Calculated properties

compound & space group & case & theory & remark & result & experiment \\
\hline
rutile-type TiO$_{2}$ with 2 substitutional Al on the Ti sublattice and 1 vacancy on the O sublattice per 8-formula-unit cell & - & most stable of the arrangements considered, (101) epilayer, 50% of the pseudomorphic strain on SnO$_{2}$, symmetry P1, ideal rutile lattice directions & DFT-PBEsol & not checked against measurements & unit-cell edge length a 4.640 Å; cell length b 4.659 Å; length of lattice vector c 2.929 Å; formula-unit volume 31.62 Å³; maximum angular distortion of the unit cell from 90° 2.1 deg & - \\
wurtzite GaN with Zn on 12.5% of the cation sites and Si on 12.5% of the cation sites & - & stress-free, one quasi-random Ga36Zn6Si6N48 cell & r2SCAN+rVV10 & not checked against measurements & unit-cell edge length a 3.155 Å; unit-cell dimension along the c axis 5.143 Å & - \\
ZnO in the layered hexagonal phase, with the layers constrained to be flat & - & epitaxially strained to the (0001) plane of the wurtzite phase at 0% biaxial strain & DFT-PBEsol & not checked against measurements & unit-cell edge length a 3.229 Å; unit-cell dimension along the c axis 4.892 Å & - \\
tetragonal WSi2 & I4/mmm & - & RPBE & - & lattice parameter along the a axis 3.243 Å; length of lattice vector c 7.898 Å & a = 3.2, c = 7.81 Å (C11b) \\
wurtzite AlN with 2.08% Hf on the cation sublattice and 2.08% C on the anion sublattice & - & 0 GPa, Al$_{47}$HfCN$_{47}$ quasirandom supercell, single configuration & DFT (LDA) & not checked against measurements & unit-cell edge length a 3.106 Å; unit-cell dimension along the c axis 4.936 Å & - \\
Mg-substituted ZnO in the zinc blende structure, with a Mg cation site fraction of 8.33% & - & 0 GPa, Zn$_{44}$Mg$_{4}$O$_{48}$ quasirandom supercell, single configuration & DFT-PBEsol & not checked against measurements & unit-cell edge length a 4.549 Å & - \\
wurtzite Al0.67Sc0.33N with B on 16.7% of the cation sites & - & stress-free, one quasi-random Al24Sc16B8N48 cell & DFT-PBEsol & not checked against measurements & unit-cell edge length a 3.222 Å; unit-cell dimension along the c axis 4.819 Å & - \\
wurtzite AlN with 41.7% Lu on the cation sublattice & - & 0 GPa, Al$_{28}$Lu$_{20}$N$_{48}$ quasirandom supercell, single configuration & DFT-PBEsol & not checked against measurements & unit-cell edge length a 3.372 Å; unit-cell dimension along the c axis 5.124 Å & - \\
(10$\bar{1}$0)-plane 180° domain wall of wz-Al$_{0.500}$Mg$_{0.250}$Zr$_{0.250}$N & - & zigzag inversion domain boundary (IDB*), single random configuration of 216 sites & r2SCAN+rVV10 & - & lattice parameter a of a single domain 3.326 Å; lattice parameter c of a single domain 5.018 Å & - \\
polar o-Hf$_{0.5}$Zr$_{0.5}$O$_{2}$ with 6.25% of the cations replaced by Y and 1.56% of the O sites left vacant as compensation & - & 0 GPa, Hf$_{15}$Zr$_{15}$Y$_{2}$O$_{63}$ quasirandom supercell, single configuration & DFT-r2SCAN & - & unit-cell edge length a 5.278 Å; b-axis length 5.067 Å; unit-cell dimension along the c axis 5.106 Å & - \\
Pca2₁ ZrO$_{2}$ with Y on 12.5% and Ta on 12.5% of the cation sites & - & 0 GPa, Zr$_{24}$Y$_{4}$Ta$_{4}$O$_{64}$ quasirandom supercell, single configuration & DFT-r2SCAN & not checked against measurements & unit-cell edge length a 5.297 Å; b-axis length 5.086 Å; unit-cell dimension along the c axis 5.115 Å & - \\
rock-salt MgO with 5 Be for Mg in 16 formula units & - & one quasi-random cell, stress-free, space group P1, pseudocubic axes a ≤ b ≤ c & r2SCAN+rVV10 & not checked against measurements & unit-cell edge length a 4.007 Å; cell length b 4.174 Å; length of lattice vector c 4.283 Å; formula-unit volume 17.89 Å³; maximum angular distortion of the unit cell from 90° 1.8 deg & - \\
wurtzite ZnO alloyed with Li and Sc at 4.17% and 4.17% of the cation sites, respectively & - & 0 GPa, Zn$_{44}$Li$_{2}$Sc$_{2}$O$_{48}$ quasirandom supercell, single configuration & DFT-r2SCAN & not checked against measurements & unit-cell edge length a 3.244 Å; unit-cell dimension along the c axis 5.198 Å & - \\
rhombohedral Ca$_{2}$GePd$_{3}$ & R$\bar{3}$m & - & DFT-r2SCAN & - & lattice parameter along the a axis 5.6154 Å; length of lattice vector c 12.3122 Å & a = 5.619, c = 12.167 Å (single crystal, single-crystal X-ray diffraction) \\
wurtzite AlN with 4.17% In on the cation sublattice & - & 0 GPa, Al$_{46}$In$_{2}$N$_{48}$ quasirandom supercell, single configuration & DFT-HSE06 & not checked against measurements & unit-cell edge length a 3.121 Å; unit-cell dimension along the c axis 5.001 Å & - \\
wurtzite GaN alloyed with Sr and Ge at 8.33% and 8.33% of the cation sites, respectively & - & 0 GPa, Ga$_{40}$Sr$_{4}$Ge$_{4}$N$_{48}$ quasirandom supercell, single configuration & r2SCAN+rVV10 & not checked against measurements & unit-cell edge length a 3.233 Å; unit-cell dimension along the c axis 5.266 Å & - \\
wurtzite AlN with P on 8.33% of the anion sites & - & stress-free, Al48P4N44 cell & DFT-r2SCAN & not checked against measurements & unit-cell edge length a 3.170 Å; unit-cell dimension along the c axis 5.073 Å & - \\
polar Pca2₁ orthorhombic HfO$_{2}$ & - & film orientation (111), biaxial strain ε = +1% & DFT (LDA) & not checked against measurements & unit-cell edge length a 5.206 Å; b-axis length 4.997 Å; unit-cell dimension along the c axis 5.013 Å & - \\
ZB AlN containing 25% calcium and 25% titanium (cation basis) & - & 0 GPa, Al$_{24}$Ca$_{12}$Ti$_{12}$N$_{48}$ quasirandom supercell, single configuration & DFT (LDA) & not checked against measurements & unit-cell edge length a 4.589 Å & - \\
(Mg, Ta) co-doped CaTiO$_{3}$ perovskite (1 Mg and 2 Ta on Ti sites per 8 f.u.) & - & most stable configuration found, fully relaxed, P1 symmetry, pseudocubic a ≤ b ≤ c & DFT-PBEsol & not checked against measurements & unit-cell edge length a 3.827 Å; cell length b 3.841 Å; length of lattice vector c 3.856 Å; formula-unit volume 56.65 Å³; ⟨B–X–B⟩ angle (B = octahedral cation, X = bridging anion) 151.9 deg; maximum angular distortion of the unit cell from 90° 1.5 deg & - \\
rock salt Al0.67Sc0.33N with Si on 18.8% of the cation sites and compensating vacancies on 6.25% of the cation sites & - & stress-free, one quasi-random Al20Sc16Si9N48 cell & DFT-r2SCAN & not checked against measurements & unit-cell edge length a 4.224 Å & - \\
CsCl-type LaZn & - & - & DFT-r2SCAN & the lattice has imaginary phonons at 295 K in one or more functionals & lattice parameter along the a axis 3.754 Å & a = 3.759 Å (CsCl type, 298 K) \\
polar o-Hf$_{0.5}$Zr$_{0.5}$O$_{2}$ with 3.12% of the cations replaced by Ca and 1.56% of the O sites left vacant as compensation & - & (001) thin film under +1% biaxial strain, one quasirandom Zr$_{16}$Hf$_{15}$CaO$_{63}$ supercell & DFT-PBEsol & not checked against measurements & unit-cell edge length a 5.297 Å; b-axis length 5.089 Å; unit-cell dimension along the c axis 5.044 Å & - \\
w-GaN with Zn at 18.8% of the metal sites and charge-balancing vacancies at 6.25% of the N sites & - & 0 GPa, Ga$_{39}$Zn$_{9}$N$_{45}$ quasirandom supercell, single configuration & DFT (LDA) & not checked against measurements & unit-cell edge length a 3.183 Å; unit-cell dimension along the c axis 5.180 Å & - \\